| Crystal | Symmetry | System | Functional | Remark | Highest Γ-point phonon frequency [1/cm] | measured |
|---|---|---|---|---|---|---|
| Al5P2As2Sb | R3m, No. 160 | at 1.5 GPa | r2SCAN meta-GGA | without LO-TO splitting | 463 | - |
| Mn5SSe3Te | R3m, No. 160 | - | SevenNet-l3i5 (machine-learned potential) | not the ground state; without LO-TO splitting | 280 | - |
| ordered Ba2Zn0.5Cd0.5 | Cmmm, No. 65 | -4.5% biaxial strain parallel to (001) | rev-vdW-DF2 | without LO-TO splitting | 154 | - |
| IrAgS2 | P-3m1, No. 164 | - | HISS | without LO-TO splitting | 351 | - |
| Pb2In2KCs | P4mm, No. 99 | shear strain of +2.25% between the [100] and [001] directions | MACE-MPA-0 (machine-learned potential) | without LO-TO splitting | 104 | - |
| AlZnAgSc | F-43m, No. 216 | - | PET-OMAD-S (machine-learned potential) | without LO-TO splitting | 243 | - |
| AlGaIn2As4 | P3m1, No. 156 | - | DFT (PBEsol) | without LO-TO splitting | 351 | - |
| PbC2O4 | C2/c, No. 15 | - | rVV10 | without LO-TO splitting | 1524 | - |
| ordered Cd0.5Hg0.5Te | R3m, No. 160 | - | DFT (PBEsol) | without LO-TO splitting | 149 | - |
| ordered In0.5Al0.5S | C2/c, No. 15 | - | r2SCAN meta-GGA | without LO-TO splitting | 507 | - |
| h-BN | - | shear strain of +4.5% between the [1-100] and [0001] directions | rev-vdW-DF2 | doubtful: the differences between the cells may be largely numerical noise or rounding; without LO-TO splitting | 1354 | unstrained BN (hexagonal, AA' stacking, P63/mmc): highest zone-centre phonon = 1367 cm⁻¹ (infrared spectroscopy) |
| GaIn3P3As | Pm, No. 6 | at 2 GPa | HSE06 hybrid DFT | without LO-TO splitting | 364 | - |